According to MACE-MPA-0 (machine-learned potential), YbAsO4 (I4_1/amd) (+3% uniaxial strain along [001]) has an energy difference ΔE with respect to the unstrained lattice of 5.545 meV atom⁻¹ and a tension-positive uniaxial stress of 3.995 GPa.
At the GGA-PBEsol level, NiHf8Ge3 (P422) (+3% shear strain between [100] and [001]) shows a DOS near E_F (about ±0.4 eV) of 0.799 states/eV per atom, an energy difference ΔE with respect to the unstrained lattice of 4.072 meV atom⁻¹ and a shearing stress of 2.416 GPa.
According to HSE06 hybrid DFT, Ga2ZnIr2Co2Mn (P4mm) has a DOS near E_F (about ±0.2 eV) of 0.291 states/eV per atom, a spin polarization ratio near the Fermi energy of -24.64 % and a maximum local spin moment of 3.974 μB.
According to rVV10, C2H3N (P2_1/c) (at 1.5 GPa) has a computed minimum direct energy gap of 6.302 eV.
According to GGA-PBEsol, CrW3ZrN5 (R3m) has an atomic volume of 10.1 Å³ per atom.
At the DFT-LDA level, Cr3Pd (Pm-3n) (remark: doubtful: it includes the strain energy of another functional's geometry) shows a ΔH_f of 0.20 eV/atom.
At the r2SCAN meta-GGA level, Cd4MgSe5 (I-4) shows a Hill shear modulus of 15.78 GPa, an isotropic Young's modulus in the Voigt–Reuss–Hill (VRH) scheme of 42.95 GPa, a C11 of 68.58 GPa, a C12 of 40.56 GPa and a C13 of 45.76 GPa.
At the HSE06 hybrid DFT level, InGe2Te3 (Immm) shows a computed band gap E_g of 0.00 eV.
At the MACE-MPA-0 (machine-learned potential) level, Rh3B2 (Imma) shows a min. optical phonon freq. at Γ (imag. as negative) of 81.88 1/cm.
At the MACE-MPA-0 (machine-learned potential) level, InNiCoSb (Pmma) (-3% biaxial strain in the (100) plane) shows an atomic volume of 17.1 Å³ per atom.
According to GGA-PBEsol, RuAlTa (Pmma) has a DOS near E_F (about ±0.4 eV) of 0.624 states/eV per atom, a Hill shear modulus of 80.46 GPa, an isotropic Young's modulus in the Voigt–Reuss–Hill (VRH) scheme of 212.2 GPa, a ν_H of 0.319, a longitudinal wave velocity of the polycrystalline aggregate of 5.197 km/s and a S-wave velocity of the polycrystalline material of 2.680 km/s.
According to HSE06 hybrid DFT, GaAgO2 (Pna2_1) (+5.4% shear strain between [001] and [010]) has a computed band gap E_g of 1.82 eV. Measurements on unstrained GaAgO2 (Pna21) find a band gap of 2.2 eV (powder).
At the TPSS level, MgHg2ZnTe4 (P3m1) (remark: doubtful: it includes the strain energy of another functional's geometry) shows a ΔH_f of -0.37 eV/atom.
According to SG4, Al3Ga3As2Sb4 (P3m1) has a ΔH_f of -0.08 eV/atom.
At the r2SCAN meta-GGA level, Al5Ni3Pt2 (P2/m) (+1.2% uniaxial strain along [001]) shows an a of 6.505 Å, a unit cell dimension b of 2.971 Å, a cell parameter along the c axis of 6.648 Å, a density ρ of 9.064 g/cc, an average nearest-neighbour interatomic distance of 2.516 Å and a distance from platinum to the closest atom in its first coordination shell of 2.580 Å.
At the rSCAN level, BaSrAl2F10 (C2) (remark: doubtful: it includes the strain energy of another functional's geometry) shows a ΔH_f of -4.03 eV/atom.
According to HSE06 hybrid DFT, Sn3MgN4 (Pm-3m) has a ΔH_f of 0.32 eV/atom.
According to GGA-PBEsol, Ca3BaS4 (P4/mmm) has an electron band mass of 0.42 m0.
At the GGA-PBEsol level, CuKRbAs (P2_1/m) shows an electron band mass of 0.39 m0.
At the r2SCAN+rVV10 level, VWTa2O8 (P3m1) shows an atomic volume of 11.6 Å³ per atom.
According to r2SCAN meta-GGA, CrNb2Ta2N5 (P-6m2) has a ΔH_f of -1.12 eV/atom.
At the r2SCAN+D4 level, BiAsSe3 (R3m) shows an electron band mass of 0.21 m0.
At the r2SCAN+rVV10 level, Ti3Te4 (R-3m) shows a DOS near E_F (about ±0.2 eV) of 0.807 states/eV per atom.
According to r2SCAN+rVV10, Pb4Cd2I11Br (Pm) (remark: without LO-TO splitting) has a highest phonon wavenumber at q = 0 (without LO–TO splitting) of 138 1/cm.